Simulation summary

MACE-MPA-0 (machine-learned potential) predicts that monoclinic ZrO2 (P21/c) (+2% uniaxial strain along [001]) has a volume of 12.4 Å³/atom. In experiments on unstrained ZrO2 (P21/c), the volume is 11.88 Å³/atom (diffraction).